NbInO2S2 in Cmmm | PBE | mass per unit volume: 4.969 g/cm³ | mean nearest-neighbour (NN) spacing: 2.175 Å | lattice parameter a: 6.763 Å | b lattice parameter: 8.940 Å | c: 3.359 Å | avg. NN distance at the Nb site (2 neighbors): 1.988 Å
zirconium disulfide, nanosheet, +1% biaxial strain in its plane | PBE | lowest zone-centre optic mode frequency (negative when imaginary): 142.3 1/cm
ordered Ga0.6In0.4Sb in R3m | PBEsol (remark: doubtful) | density of states N(E) averaged over approximately EF ± 0.2 eV: 0.028 states/eV per atom
HfW2NbSe8 in Pmm2 | r2SCAN+rVV10 | density of states N(E) averaged over approximately EF ± 0.4 eV: 0.455 states/eV per atom
layered LiCoO2 in R-3m | MACE-MPA-0+D3(BJ) (machine-learned potential) | average volume per atom: 8.3 Å3/atom [measured: volume = 8.04 Å³/atom (298 K, diffraction)]
ZnCdCaSe3 in P3m1 | PBEsol | average volume per atom: 28.1 Å3/atom
Zr3Si3N8 in R3 | SevenNet-l3i5 (machine-learned potential) | second-order elastic constant C44: 62.17 GPa | VRH Poisson's ratio: 0.298 | polycrystalline longitudinal sound velocity: 7.303 km/s | aggregate shear-wave velocity VS: 3.915 km/s | ΘD (elastic): 569.9 K
WZrYbO6 in P4mm | PBEsol | formation enthalpy: -2.98 eV/atom
Bi2ScTiO6 in I4/m | PBE | mass per unit volume: 7.845 g/cm³ | mean nearest-neighbour (NN) spacing: 2.103 Å | lattice parameter a: 5.603 Å | c: 8.182 Å | avg. NN distance at the Bi site (8 neighbors): 2.652 Å
Al7P3Sb4 in R3m | PET-MAD-S 1.6+D3(BJ) (machine-learned potential) (remark: without LO-TO splitting) | top zone-centre optical mode: 441 1/cm
InRhLi2 in F-43m | PET-MAD-S 1.6 (machine-learned potential) | formation enthalpy: -0.42 eV/atom
PdFe2Ru in P4/mmm, at 4 GPa | PBEsol (remark: doubtful) | volume strain εV: -1.989 %
A15 vanadium-gallium, spins alternating (111) planes | WC | calculated band gap: 0.00 eV [measured: V3Ga (Pm-3n): band gap = 0 eV (a metal, no gap)]
CdSiP2 in P3m1 | PET-OMAD-S (machine-learned potential) (remark: doubtful: it includes the strain energy of another functional's geometry) | formation enthalpy: 0.01 eV/atom [measured: CdSiP2 (I-42d): formation enthalpy = -108.8 kJ/mol]
Cd5Zn5S2Te8 in Cm, -1% biaxial strain in the (100) plane | PBEsol | average volume per atom: 28.7 Å3/atom
AgY6Ca in P-6m2 | r2SCAN | density of states N(E) averaged over approximately EF ± 0.2 eV: 1.793 states/eV per atom
Ag7NaO4 in R-3m | r2SCAN | direction-averaged hole mass mh (harmonic mean): 0.625 m_0
Cu3KO2 in R-3m | PBE (remark: without LO-TO splitting) | top zone-centre optical mode: 620 1/cm
NiCaO2 in R-3m | rigid-ion Morse (force field) (remark: doubtful: it relaxed to a cell whose proportions differ from the given one's by over 8%) | lowest zone-centre optic mode frequency (negative when imaginary): 150.7 1/cm
ordered Mg0.5Zn0.5Se in Cm, +1.6% biaxial strain in the (100) plane, other dimensions held | LAK | me*: 0.19 m_0
TaVN2 in P-6m2 | PBEsol | incompressibility: 351 GPa
VNbTiN3 in Imm2 | SCAN | density of states N(E) averaged over approximately EF ± 0.2 eV: 0.520 states/eV per atom
B1 gallium nitride | LDA | incompressibility: 244 GPa [measured: bulk modulus = 208 GPa (NaCl type, high-pressure phase, equation-of-state fit, high-pressure X-ray diffraction)]
GeSi2N4 in P2_1/m | PET-MAD-S 1.6 (machine-learned potential) | average volume per atom: 11.0 Å3/atom